Simulation summary

Formula & Symmetry & measured & Functional & Remark & Computed energy band gap [eV] \\
\hline
Bi$_{2}$Ir$_{2}$O$_{7}$ pyrochlore & - & band gap 0 eV (a metal, no gap) & DFT (r2SCAN) & - & 0.00 \\
Zn16Ga8PO16N7 & Pm & - & B3LYP & - & 2.38 \\
platinum telluride PtTe$_{5}$ & P2/m & - & HSE06 with spin-orbit coupling & - & 0.00 \\
AgAlSiTe4 & I-4 & - & DD-RSH-CAM with spin-orbit coupling & - & 1.64 \\
Li4Ni3Ti3Sb2O16 & P1 & - & r2SCAN+U & - & 2.67 \\
PbGe$_{2}$O$_{6}$ & P-31m & - & DFT (r2SCAN) & - & 0.60 \\
SmPt3Zn2 & P6/mmm & - & DFT (r2SCAN) & 4f levels left out & 0.00 \\
lanthanum magnesium zinc phosphide LaMg$_{2}$ZnP$_{3}$ & P6$_{3}$/mmc & - & hybrid DFT (HSE06) & - & 1.13 \\
HgIn$_{4}$Te$_{2}$Se & Cm & - & r2SCAN+rVV10 & - & 0.74 \\
NaSmCoWO6 & P21 & - & r2SCAN+rVV10 & 4f levels left out & 1.26 \\
hafnium aluminum carbide HfAl$_{8}$C$_{7}$ & R-3m & - & hybrid DFT (HSE06) & - & 0.55 \\
Ag2CdGeS4 & Pna21 & optical gap 2.32 eV (at an unstated temperature, by diffuse reflectance spectroscopy) & hybrid DFT (HSE06) & - & 2.01 \\
alpha-GeTe & R3m & optical gap 0.5 eV & hybrid DFT (HSE06) & - & 0.78 \\
Na2ZnSiO4 & Pc & - & hybrid DFT (HSE06) & - & 5.06 \\
tetragonal zircon BiVO4 & I41/amd & - & hybrid DFT (HSE06) & - & 3.67 \\
Li-Mn-Al compound LiMn$_{2}$Al$_{8}$ & Cm & - & DFT (r2SCAN) & - & 0.00 \\